First-principles data

DFT-PBE run on AlCo in No. 12, (010) facet, 5.8 Å slab finished: work function Φ = 4.64 eV
DFT-PBE run on Na6SiTe in No. 187, (11-20) facet, 5.3 Å slab (remark: doubtful) finished: work function Φ = 2.33 eV
DFT (LDA) run on AlSc2 in No. 194, (11-20) facet, 7.3 Å slab finished: work function Φ = 3.99 eV
DFT-PBE run on B20 CoGe in No. 198, (001) facet, 4.6 Å slab finished: work function Φ = 4.27 eV
DFT-PBEsol run on hcp Pb in No. 194, (0001) facet, 17.5 Å slab finished: work function Φ = 3.85 eV; vs lab value: Pb (Fm-3m): work function 4 eV (approximate value)
DFT-PBE run on NTaZr in No. 129, (100) facet, 6.2 Å slab finished: work function Φ = 3.29 eV
DFT (r2SCAN) run on N2NbTi in No. 141, (001) facet, 10.7 Å slab (remark: doubtful) finished: work function Φ = 2.93 eV
DFT (LDA) run on TiZrCN in P4/mmm, (110) surface, 11.2 Å film finished: work function Φ = 3.47 eV
DFT-PBE run on MnP-type NiSi in Pnma, (001) surface, 5.6 Å film finished: work function Φ = 4.30 eV; vs lab value: NiSi (Pnma): work function 4.82 eV
DFT-PBE run on α-CTa2, (10-10) facet, 10.8 Å slab finished: work function Φ = 3.66 eV
DFT (r2SCAN) run on RuPdSi4 in R-3m, (11-20) surface, 4.0 Å film finished: work function Φ = 4.73 eV
DFT-PBE run on tetragonal Si2W in No. 139, (110) facet, 9.1 Å slab finished: work function Φ = 4.34 eV; vs lab value: Si2W (I4/mmm): work function 4.62 eV
DFT-PBE run on CaINiP in No. 160, 2D sheet, 2-layer stack (remark: doubtful) finished: work function Φ = 5.33 eV
r2SCAN+SOC run on Al4CuRu in No. 129, (100) facet, 6.2 Å slab finished: work function Φ = 4.37 eV
DFT (LDA) run on Ag2PdO2 in Immm, (100) surface, 10.7 Å film finished: work function Φ = 5.27 eV
MS2 run on SSeTi in No. 156, 2D sheet, 2-layer stack (remark: doubtful) finished: work function Φ = 5.54 eV
DFT (LDA) run on HfPtSi2 in No. 26, (010) facet, 13.6 Å slab finished: work function Φ = 3.16 eV
DFT-PBEsol run on NZr in No. 194, (10-10) facet, 8.3 Å slab finished: work function Φ = 2.71 eV; vs lab value: NZr (Fm-3m): work function 3.9 eV
DFT-PBEsol run on Ag2CuIn in P3m1, (11-20) surface, 4.5 Å film finished: work function Φ = 4.51 eV
DFT-PBE run on C2TaZr in No. 166, (10-10) facet, 3.7 Å slab finished: work function Φ = 3.18 eV
DFT-PBEsol run on HfSi6Ta2 in No. 21, (001) facet, 19.9 Å slab finished: work function Φ = 4.25 eV
DFT-PBEsol run on RuB2 in Pmmn, (100) surface, 10.0 Å film finished: work function Φ = 5.09 eV
DFT (LDA) run on ZnAg3 in P63/mmc, (0001) surface, 9.3 Å film (remark: doubtful) finished: work function Φ = 4.97 eV
WC run on MoReS4, 2D sheet, biaxial strain ε∥ = +1.6% finished: work function Φ = 4.47 eV
LDA+SOC run on AuMg3 in No. 194, (0001) facet, 17.2 Å slab finished: work function Φ = 3.47 eV
DFT (LDA) run on hcp Sc in P63/mmc, (0001) surface, 5.2 Å film finished: work function Φ = 3.48 eV; vs lab value: Sc (P63/mmc): work function 3.5 eV
DFT (r2SCAN) run on GeNi, thin film exposing the (001) face, thickness ~12 Å, Si replacing the outermost Ge atoms finished: work function Φ = 4.39 eV
DFT (r2SCAN) run on NbS2, neutral niobium-site vacancy (V_Nb) in a sheet, 36-atom supercell finished: work function Φ = 6.25 eV
DFT-PBE run on HfTiCSi in Pmn21, (100) surface, 7.6 Å film finished: work function Φ = 3.25 eV
DFT-PBE run on As2Ga3Sb in No. 44, (010) facet, 6.3 Å slab finished: work function Φ = 4.55 eV
DFT (LDA) run on ε-Au3In, (100) facet, 9.4 Å slab finished: work function Φ = 5.19 eV
DFT-PBE run on C2NbTa in No. 166, (10-10) facet, 4.6 Å slab finished: work function Φ = 4.40 eV